DFT-PBEsol predicts that InGa2PSb2 in Cm has a V/N of 27.3 Å^3/atom. DFT-HSE06 predicts that CdZn5S3O3 in #156 has a calculated energy gap of 1.04 eV. In the lab, NaCrS2 (R-3m) shows an ordered moment of 2.48 μB (for Cr, powder neutron diffraction). r2SCAN+rVV10 predicts that O3-type sodium chromium disulfide has a largest atomic spin magnetic moment of 2.815 Bohr magnetons. optB88-vdW gives Cs4Sn3PbI12 in #229 a hole conductivity effective mass (directional harmonic mean) of 0.086 m_e. SevenNet-0 (machine-learned potential) gives rosiaite-type lead metaantimonate a C44 of 34.08 GPa, a Voigt-Reuss-Hill Poisson ratio ν_VRH of 0.300, a polycrystalline longitudinal elastic wave velocity v_l of 4.622 km s⁻¹, a polycrystalline transverse sound velocity of 2.472 km s⁻¹ and a Debye temperature from elastic wave velocities of 331.4 K. PET-OMat-S (machine-learned potential) predicts that a neutral vacancy on the Se sublattice (VSe) (next to 3 Hf) in HfTiSe2Te2 in #156 (vs. pure elements, 24 atoms/cell) (remark: doubtful: it includes the strain energy of another functional's geometry) has a formation energy E_f of 3.40 eV. DFT-PBE gives a (001)-oriented B1 lanthanum monoselenide surface (12.2-Å-thick slab) a density of states within about 0.2 eV of the Fermi energy of 0.661 states/eV per atom. DFT (LDA) predicts that a (001)-oriented C54 titanium disilicide surface in #70 (10.6-Å-thick slab) (remark: doubtful: it includes the strain energy of another functional's geometry) has a surface energy of 2.27 J/m². PBE+D3(BJ) gives a (100)-oriented Cs3BrI2 surface in #65 (12.6-Å-thick slab) a calculated min. direct gap of 3.406 eV. DFT-HSE06 predicts that a (001) film of Mg2ZnO3 (about 9 Å thick ({110} on the underlying cubic axes)) has an ionization energy of 5.45 eV. DFT (LDA) predicts that BaPbHf2O6 in #107 has a ΔE_f of -3.37 eV per atom. DFT-PBEsol gives a neutral vacancy on the B sublattice (VB) in lanthanum nickel borocarbide (LaNi2B2C) in #139 (calculated in a cell of 30 atoms) a density of states within about 0.4 eV of the Fermi energy of 0.348 states/eV per atom. MS2 predicts that a (100)-oriented C54 titanium digermanide surface (3.7-Å-thick slab) has a WF of 4.04 eV. DFT-PBE gives Cd at a substitutional site (CdPt) in fcc platinum (sublattice concentration 1/27) a lattice constant a of 3.978 Å, a mean dopant-site bond length (CN = 12) of 2.819 Å and a volume change per atom of 0.722 %. DFT-PBEsol gives MgCdGa4O8 in #216 a lattice constant a of 8.511 Å. PW91 predicts that Ti at the vanadium position (Ti_V) in ScVSi2S2 in #99 (sublattice concentration 1/4) has a density of states within about 0.4 eV of the Fermi energy of 0.415 states/eV per atom. MACE-MPA-0 (machine-learned potential) predicts that HfTiC in #65 has a bulk modulus B_0 of 182 GPa. DFT-PBEsol predicts that a (001)-oriented B33 HfNi surface (6.0-Å-thick slab) has an avg. NN distance r_NN of 2.537 Å, a film thickness (nucleus to nucleus) of 3.845 Å and a shortest nearest-neighbor distance of 2.527 Å. PW91 predicts that the (010) surface of SnSiO4 in Cmmm (12.8 Å film) has an ionization energy of 7.25 eV. SevenNet-l3i5 (machine-learned potential) predicts that W2NbC3 in #8 has a ΔE_f of -0.16 eV per atom. PET-MAD-S 1.6 (machine-learned potential) gives HgZn2SeTe2 in #44 a ΔE_f of -0.50 eV per atom. PBE0@PBE predicts that the (001) surface plane of stannous fluoride (SnF2) in #92 (6.4-Å-thick slab) has an EA of 2.13 eV. DFT-r2SCAN gives CsPbI2Br perovskite in #123 a density ρ of 4.681 g/cm³, an avg. NN distance r_NN of 3.324 Å, a mean separation ⟨d⟩ between bromine and its 2 closest neighbors of 2.961 Å and a mean separation ⟨d⟩ between iodine and its 2 closest neighbors of 3.177 Å. vdW-DF-cx gives a two-dimensional structure of TaWS4 in #8 (4L) a WF of 6.05 eV. DFT-PBEsol gives the (001) surface of Ni2PdSb4 in C2/m (5.3 Å film) an avg. NN distance r_NN of 2.574 Å, a film thickness (nucleus to nucleus) of 3.493 Å and a shortest nearest-neighbor distance of 2.540 Å. Measurements on bulk InSb (zinc blende, F-43m) find a band gap of 0.24 eV. DFT-PBE gives a (110)-oriented indium antimonide-I surface (7.0-Å-thick slab) a calculated energy gap of 0.34 eV. SevenNet-l3i5 (machine-learned potential) predicts that ordered Si0.75Ge0.25O2 in #156 has a V/N of 18.2 Å^3/atom. DFT-HSE06 predicts that a (11-20)-oriented film of ScYN2 (thickness ~8 Å, Al replacing the outermost Sc atoms) has an EA of 1.66 eV. DFT (LDA) gives a (11-20)-oriented CdHg2S3 surface in #156 (4.2-Å-thick slab) a calculated min. direct gap of 1.469 eV. SevenNet-l3i5 (machine-learned potential) predicts that CdMnTe2 in P312 (remark: not the ground state) has a V/N of 26.7 Å^3/atom. DFT (LDA) gives the (10-11) surface of hcp Zn in P63/mmc (8.3 Å film) a density of states within about 0.4 eV of the Fermi energy of 0.279 states/eV per atom. DFT-PBE predicts that a neutral Mg vacancy (site 3 of 3) in Mg5ZnO6 in C2/m (24-atom cell, from the pure elements) has a formation energy E_f of 7.91 eV.